Simulation summary

Al1 In1 N4 Sc2 (Pmm2, no. 25), neutral Al antisite on the In site, calculated in a cell of 32 atoms
functional: HSE03
calculated largest gap near E_F: 2.133 eV
calculated energy gap between occupied and unoccupied states: 2.133 eV

Mo1 Se1 Te1 (P6̄m2, no. 187)
functional: HSEsol
calculated largest gap near E_F: 0.996 eV
calculated energy gap between occupied and unoccupied states: 0.996 eV

spinel Sc₂MnSe₄, neutral missing Se atom, calculated in a cell of 28 atoms
functional: PBE
remark: doubtful: the moment doesn't fit the electron count, so bands are partly filled on this k-mesh
calculated largest gap near E_F: 0.534 eV
calculated energy gap between occupied and unoccupied states: 0.000 eV

S3 Se1 Sn2 (Imm2, no. 44), neutral Li at an interstitial site, calculated in a cell of 24 atoms
functional: r²SCAN+D3(BJ)
calculated largest gap near E_F: 0.604 eV
calculated energy gap between occupied and unoccupied states: 0.000 eV

Al1 In1 O3 (C2/m, no. 12), neutral In antisite on the Al site, calculated in a cell of 30 atoms
functional: PBE+D3
calculated largest gap near E_F: 2.277 eV
calculated energy gap between occupied and unoccupied states: 2.277 eV

2H-WSe₂, substitutional vanadium impurity at the W site, biaxial ε_∥ = -0.5% on (0001), 12.5% V
functional: PBE+D3(BJ)
remark: doubtful: the moment doesn't fit the electron count, so bands are partly filled on this k-mesh
calculated largest gap near E_F: 0.662 eV
calculated energy gap between occupied and unoccupied states: 0.000 eV
experimental value: WSe2 (P63/mmc): band gap 1.2 eV (n-type)

zinc-blende GeC
functional: revPBE+D3(BJ)
calculated largest gap near E_F: 1.704 eV
calculated energy gap between occupied and unoccupied states: 1.704 eV

Cs1 I3 (Pnma, no. 62)
functional: PBEsol
calculated largest gap near E_F: 1.826 eV
calculated energy gap between occupied and unoccupied states: 1.826 eV
experimental value: band gap 1.79 eV (single crystal)

S3 Sb4 Te3, neutral S antisite on the Te site (site 1 of 3) in a sheet, calculated in a cell of 20 atoms
functional: HSE06@PBE
calculated largest gap near E_F: 1.356 eV
calculated energy gap between occupied and unoccupied states: 1.356 eV

Si6Ge5Sn (P1)
functional: HSE06@PBE
calculated largest gap near E_F: 0.865 eV
calculated energy gap between occupied and unoccupied states: 0.865 eV

Al3 O6 Sc1 (R3, no. 146), substitutional N impurity at the O site (site 1 of 2), site fraction 1/24
functional: r²SCAN+rVV10
calculated largest gap near E_F: 3.406 eV
calculated energy gap between occupied and unoccupied states: 1.874 eV

ilmenite NiTiO3 (R-3), Ga substituting for Ni, 1 in 8
functional: HSE06
calculated largest gap near E_F: 3.615 eV
calculated energy gap between occupied and unoccupied states: 0.216 eV
total magnetic moment per cell: 13 μ_B
maximum local spin moment: 1.702 μ_B

MgZn2O3 (P21)
functional: SCAN
calculated largest gap near E_F: 1.916 eV
calculated energy gap between occupied and unoccupied states: 1.916 eV
experimental value: MgZn2O3 (alloy, P63mc): band gap 3.99 eV (film, optical transmission)

orthorhombic La₂Ti₂O₇ (Cmc2₁, no. 36), substitutional In impurity at the Ti site (site 2 of 2), site fraction 1/8
functional: LDA
calculated largest gap near E_F: 2.453 eV
calculated energy gap between occupied and unoccupied states: 0.284 eV
experimental value: undoped La2Ti2O7 (monoclinic perovskite, P21): band gap 3.8 eV

Al1 In3 N4 (P3m1, no. 156)
functional: r²SCAN0
calculated largest gap near E_F: 2.175 eV
calculated energy gap between occupied and unoccupied states: 2.175 eV

Hf1 O8 Ti1 Zr2 (P4̄2m, no. 111), neutral Ti self-interstitial, calculated in a cell of 24 atoms
functional: PBEsol
calculated largest gap near E_F: 2.281 eV
calculated energy gap between occupied and unoccupied states: 0.719 eV

CuAu-ordered AlGaN₂ (P4̄m2, no. 115), neutral N self-interstitial, calculated in a cell of 32 atoms
functional: HSE06@PBE
remark: doubtful
calculated largest gap near E_F: 2.386 eV

Ga1 O6 Sb1 Sr2 (P4/mbm, no. 127), neutral missing O atom (next to 1 Ga and 1 Sb), calculated in a cell of 40 atoms
functional: HSE06@PBE
remark: doubtful
calculated largest gap near E_F: 2.661 eV
experimental value: undoped Ga1 O6 Sb1 Sr2 (I4/m): band gap 3.52 eV (powder, 295 K, diffuse reflectance)

Hf1 S4 Se2 Sn2 (P3m1, no. 156), neutral missing Se atom (next to 3 Sn), calculated in a cell of 36 atoms
functional: HSE06
calculated largest gap near E_F: 0.895 eV
calculated energy gap between occupied and unoccupied states: 0.895 eV

Al3 Ga1 N4 (P3m1, no. 156), substitutional C impurity at the N site (site 4 of 4), biaxial ε_∥ = +3% on (0001), 25% C
functional: PBEsol
remark: doubtful
calculated largest gap near E_F: 1.458 eV
experimental value: Al0.75Ga0.25N (alloy, wurtzite, P63mc): band gap 5.25 eV (film, 300 K, deep-UV photoluminescence)

Al1 In2 N3 (Cmc2₁, no. 36), neutral missing Al atom, calculated in a cell of 24 atoms
functional: PBE0
calculated largest gap near E_F: 1.778 eV
calculated energy gap between occupied and unoccupied states: 1.778 eV
total magnetic moment per cell: 3 μ_B
maximum local spin moment: 0.558 μ_B

Cs1 Cu2 I3 (Cmcm, no. 63), substitutional Se impurity at the I site (5-fold site), site fraction 1/12
functional: PBE0+D4
calculated largest gap near E_F: 2.368 eV
calculated energy gap between occupied and unoccupied states: 1.677 eV
total magnetic moment per cell: 1 μ_B
maximum local spin moment: 0.240 μ_B

rock-salt KI
functional: PBE0@PBE
calculated largest gap near E_F: 5.540 eV
calculated energy gap between occupied and unoccupied states: 5.540 eV
experimental value: band gap 6.0 eV (rocksalt)

Sc4Se3Te3 (P1), neutral Te vacancy (site 1 of 2), 30-atom cell
functional: PBE
calculated largest gap near E_F: 0.649 eV
calculated energy gap between occupied and unoccupied states: 0.062 eV